First-principles data

## CrMnCoSi in F4̄3m
PBEsol+SOC results
remark: doubtful
magnetic moment per atom: 0.50 μB/atom

## Mn₂Co₂HfZrSi₄ in C222
r2SCAN results
computed electronic band gap: 0.00 eV

## MgBe₂Te₃ in Cc
PET-OMAD-S (machine-learned potential) results
arithmetic mean of the Voigt and Reuss shear moduli: 23.89 GPa
Young's modulus (Voigt–Reuss–Hill average): 61.56 GPa
Poisson's ratio (Voigt–Reuss–Hill average): 0.288
polycrystalline longitudinal elastic wave velocity vl: 4.164 km s⁻¹
polycrystalline transverse sound velocity: 2.271 km s⁻¹
θD from the mean sound velocity: 256.6 K

## CsN₂ in I4/mmm
r2SCAN+SOC results
computed electronic band gap: 0.00 eV

## Sc₂CaSnO₆ in R3
LDA results
volume: 12.1 Å³/atom

## InB₄P₄Sb in I4̄
PBEsol results
hole conductivity effective mass (directional harmonic mean): 0.451 m₀
arithmetic mean of the Voigt and Reuss shear moduli: 96.94 GPa
Young's modulus (Voigt–Reuss–Hill average): 231.7 GPa
C11: 236.0 GPa
C12: 59.01 GPa

## Mg₂Mn₂S₃Se in R3m
PBEsol results
remark: not the ground state; without LO-TO splitting
highest phonon wavenumber at q = 0 (without LO–TO splitting): 372 cm⁻¹

## Pd3Sn in Pmmn
vdW-DF2 results
near-Fermi-level density of states (DOS, window half-width ≈ 0.2 eV): 0.454 states/eV per atom

## RbNaPtH2 in R3m
r2SCAN results
average electron effective mass: 0.54 m₀

## SiGe₃S₄Se₄ in Imm2
r2SCAN+D3(BJ) results
volume: 25.6 Å³/atom

## YScAl₂N₄ in P2/m
r2SCAN results
volume: 10.6 Å³/atom

## V₂NAs in P6₃/mmc
PET-OMAD-S (machine-learned potential) results
enthalpy of formation: -0.91 eV per atom

## calcium tellurate in P2/c, lattice fixed to that of CaWO₄
r2SCAN+D3(BJ)-ATM results
lowest optical-branch frequency at the BZ center (negative for an imaginary mode): 81.53 cm⁻¹
relative permittivity εr (electronic contribution, averaged over directions): 3.564
static refractive index n(0) averaged over directions: 1.888

## BaAuZn2Sn in I4mm
PBEsol results
remark: without LO-TO splitting
highest phonon wavenumber at q = 0 (without LO–TO splitting): 163 cm⁻¹

## Pb₂CuS₃ in Immm
HSE06 results
B0: 57 GPa

## Sn₂Ge₃ in R3m
PET-OMAD-S (machine-learned potential) results
remark: metallic, and in good metals electrons carry most of the heat; the lattice part leaves out scattering by electrons, so may be too high
lowest optical-branch frequency at the BZ center (negative for an imaginary mode): 28.53 cm⁻¹
mean κ_lat (T = 300 K): 11.32 W m⁻¹ K⁻¹
κL (⊥ c, 300 K): 12.62 W m⁻¹ K⁻¹
orientation-averaged phonon thermal conductivity at room temperature for isotopically pure material: 11.94 W m⁻¹ K⁻¹

## CdPbTe₂ in R3̄m
PBEsol results
computed electronic band gap: 0.00 eV

## Rb₂AuAgTe₂ in C2/m
r2SCAN results
total (electronic + ionic) dielectric constant: 7.4

## AuNi5Sn2 in I4/mmm
LAK results
volume: 14.2 Å³/atom

## RbKAgNbO₄ in I4̄
r2SCAN results
enthalpy of formation: -1.99 eV per atom

## Cu₃Y₃SeS₅ in P31m
optB88-vdW results
remark: doubtful
average electron effective mass: 0.82 m₀

## CaYSn₂ in P4/mmm
HSE06 results
C44: 24.20 GPa
Poisson's ratio (Voigt–Reuss–Hill average): 0.294
polycrystalline longitudinal elastic wave velocity vl: 3.916 km s⁻¹
polycrystalline transverse sound velocity: 2.113 km s⁻¹
θD from the mean sound velocity: 233.1 K

## SrInAlGe₂ in P3m1
PBEsol results
near-Fermi-level density of states (DOS, window half-width ≈ 0.2 eV): 0.129 states/eV per atom
arithmetic mean of the Voigt and Reuss shear moduli: 29.81 GPa
Young's modulus (Voigt–Reuss–Hill average): 75.16 GPa
C11: 104.9 GPa
C12: 35.99 GPa
C13: 27.81 GPa

## Na₅H₄Cl in Immm
r2SCAN results
remark: doubtful
hole conductivity effective mass (directional harmonic mean): 1.942 m₀

## Mn₂Fe₂Ni in I4mm, ε_[001] = +1%, uniaxial
PBEsol results
remark: doubtful
lowest optical-branch frequency at the BZ center (negative for an imaginary mode): 120.2 cm⁻¹

## Ga3AlPAs3 in P3m1, +1% biaxial strain in the (0001) plane
HSE06 results
volume: 22.7 Å³/atom

## Na2TiCrSe4 in P2/m
r2SCAN results
lowest optical-branch frequency at the BZ center (negative for an imaginary mode): 85.18 cm⁻¹

## CaB2SnO6 in R-3c
PBEsol results
volume: 11.1 Å³/atom
measured: CaB2SnO6 (R-3): volume 10.96 Å³/atom (diffraction)

## Y2ZnIn in P4/mmm
HISS results
remark: without LO-TO splitting
highest phonon wavenumber at q = 0 (without LO–TO splitting): 161 cm⁻¹

## MgSiPAs in I212121
evGW@r2SCAN results
computed direct gap Eg,dir: 2.100 eV

## MgZnPbSnS₄ in P2/m, ε_[010] = +2.4%, uniaxial
BEEF-vdW results
lowest optical-branch frequency at the BZ center (negative for an imaginary mode): -71.96 cm⁻¹

## InGaTe₂ in P3m1, (0001) plane strained biaxially by +1.2%
PET-OMat-S+D3(BJ) (machine-learned potential) results
strain energy: 2.047 meV/atom
direction-averaged in-plane stress σip (positive for tension): 0.823 GPa